Simulation summary

tetragonal Nb5Ru in P4/mmm, no. 123, (110) face, t_film = 9.1 Å | r²SCAN+D3(BJ) | surface energy: 2.89 J/m²
Zr6N2O in Pnnm | HSE06 (remark: doubtful: it includes the strain energy of another functional's geometry) | formation energy: -1.49 eV per atom
orthorhombic Sc2MnRh3 in Cmmm, no. 65, (010) face, t_film = 13.1 Å | HSE06 | work function: 3.87 eV
hexagonal SrZn2 in P6/mmm, no. 191, Zn-site Ag (AgZn), 1 of 24 replaced | PBEsol | density of states within about 0.4 eV of the Fermi level: 0.688 states/eV per atom
triclinic La6SnP2Se3 in P-1, no. 2, neutral native Se interstitial (Se_i), 36-atom simulation cell | r2SCAN | density of states within about 0.4 eV of the Fermi level: 0.356 states/eV per atom
tetragonal Ta4Ru in I4/m, no. 87 | PBEsol+DMFT | largest lasting moment of a d shell in the paramagnet: 0.082 μB | largest instantaneous moment of a d shell: 1.509 μB | mass enhancement of the quasiparticles: 1.015
Pd in Fm-3m, Ta substituting for Pd, 3.7% Ta | HSE06 | density of states within about 0.4 eV of the Fermi level: 1.090 states/eV per atom
triclinic Rh3Ga5 in P-1, no. 2, Ga-site Hg (HgGa) (site 2 of 5), 1 of 20 replaced | r²SCAN+rVV10 | density of states within about 0.4 eV of the Fermi level: 0.258 states/eV per atom
trigonal BaMnPtO6 in P312, no. 149, (11-20) face, t_film = 5.1 Å | PBEsol | surface energy: 0.77 J/m²
monoclinic Cs4TeSe5 in Cm, no. 8 | r2SCAN | density: 4.393 g/cm³ | mean distance to the nearest neighbour: 2.937 Å | lattice constant a: 11.67 Å | lattice constant b: 8.117 Å | lattice constant c: 8.414 Å | β of the conventional cell: 90.66 °
wurtzite zinc telluride in P6_3mc, no. 186, Zn-site Na (NaZn), 1 of 18 replaced | r²SCAN+D3(BJ) | theoretical widest gap near the Fermi level: 1.838 eV | theoretical gap between filled and empty levels: 0.000 eV; vs measured: ZnTe (P63mc): band gap = 2.3 eV (nanostructure, micro-photoluminescence of single nanowires at room temperature)
TiIrPt2 in P4/mmm, Au substituting for Pt, 1 in 16 | HSE06 | substitution energy: 1.28 eV